Simulation summary

Compound & Space group & Case & Theory & Remark & Calculated band gap [eV] & experiment \\
\hline
Na$_{2}$CdGe$_{2}$Se$_{6}$ & Cc & - & HSEsol & - & 2.4 & - \\
siderite (FeCO$_{3}$) & - & - & revPBE+D3 & D3 may have made this false & 0.4 & - \\
Cs3As & P63cm & - & revPBE & - & 0.0 & - \\
cesium samarium cadmium selenide CsSmCdSe$_{3}$ & Cmcm & - & r²SCAN0 & 4f levels left out & 4.0 & band gap 2.47 eV (single crystal, (010) face) \\
orthorhombic Sb2Se3 & Pnma & on the r2SCAN+rVV10 structure & G0W0@HSE06 & - & 1.6 & band gap 1.15 eV \\
Ir2S3 & Pbcn & - & r²SCAN, corrected for spin-orbit coupling & - & 1.0 & - \\
rhombohedral Bi2Se3 & R-3m & - & r²SCANh & - & 1.2 & band gap 0.27 eV (tetradymite, 298 K) \\
cesium gadolinium zinc telluride CsGdZnTe$_{3}$ & Cmcm & on the r2SCAN+rVV10 structure & r²SCAN0 & - & 3.0 & band gap 2.13 eV (single crystal, single-crystal optical absorption) \\
defect chalcopyrite HgGa2Se4 & I-4 & - & r²SCANh & - & 1.9 & band gap 1.95 eV (300 K, unpolarized, optical absorption) \\
NaGe$_{3}$P$_{3}$ & Pmc2$_{1}$ & on the r2SCAN structure & CAM-B3LYP & - & 4.4 & optical gap 2.06 eV (at an unstated temperature, by diffuse reflectance) \\
almandine (Fe$_{3}$Al$_{2}$Si$_{3}$O$_{12}$) & - & - & vdW-DF2 & - & 0.2 & - \\
barium tantalum selenide Ba$_{3}$Ta$_{2}$Se$_{9}$ & P2$_{1}$/c & on the r2SCAN+rVV10 structure & HLE17 & - & 1.5 & band gap 1.6 eV (monoclinic Ba3TM2Se9 type, powder, 298 K, UV-vis diffuse reflectance) \\